Computed values

1. cesium dibromoiodate(I) [No. 194]: HSE theoretical lowest direct bandgap 3.232 eV, reciprocal of the direction-averaged inverse hole effective mass 2.177 m₀
2. SrOBr [No. 12], P = 3 GPa: HSE06+D3 theoretical lowest direct bandgap 4.804 eV
3. HgCu3O2 [No. 3]: HSE theoretical lowest direct bandgap 0.676 eV
4. Al2BAs3 [No. 44], (100) plane strained biaxially by +1%: GGA-PBEsol theoretical lowest direct bandgap 0.871 eV
5. Ag2HgSiTe4 [No. 31]: TASK theoretical lowest direct bandgap 0.702 eV
6. Cs2PtCl2Br2 [Pmm2]: DD-r2SCANH theoretical lowest direct bandgap 5.397 eV
7. wurtzite beryllium monoxide, uniaxial [0001] strain of -0.75%: DFT-LDA theoretical lowest direct bandgap 7.578 eV; vs measured: unstrained BeO (wurtzite, P63mc): band gap = 10.6 eV
8. ordered Mg0.5Cd0.5Se [No. 160], in the unit cell of MgZnSe2: DD-PBE0+SOC theoretical lowest direct bandgap 2.745 eV
9. AgZnAlTe3 [No. 8]: r2SCAN0 theoretical lowest direct bandgap 2.477 eV
10. ordered Ti0.25Hf0.75S1.25Se0.75 [No. 156]: HSE theoretical lowest direct bandgap 0.715 eV, reciprocal of the direction-averaged inverse hole effective mass 0.273 m₀
11. rhombohedral elemental selenium [No. 148]: rVV10 theoretical lowest direct bandgap 1.069 eV; vs measured: Se (P3221): smallest direct gap = 1.95 eV (at an unstated temperature)
12. ordered In0.75Ga0.25Te0.5Se0.25S0.25 [No. 8], +2.25% shear deformation between [001] and [010]: DD-RSH-CAM theoretical lowest direct bandgap 1.488 eV
13. Al2SeSBr2 [No. 2]: DFT-LDA (remark: doubtful: it relaxed to a cell whose proportions differ from the given one's by over 8%) theoretical lowest direct bandgap 2.980 eV
14. beta-krypton(II) fluoride: GW (G0W0@r2SCAN) theoretical lowest direct bandgap 7.493 eV
15. Hf2GeS4Se2 [No. 8]: HSE06+D3(BJ) theoretical lowest direct bandgap 1.227 eV, reciprocal of the direction-averaged inverse hole effective mass 0.727 m₀, polycrystalline shear modulus in the Voigt-Reuss-Hill approximation 21.55 GPa, E_VRH 54.63 GPa, ν (Hill average) 0.268
16. MgSnSe2 [No. 164]: HSE theoretical lowest direct bandgap 0.851 eV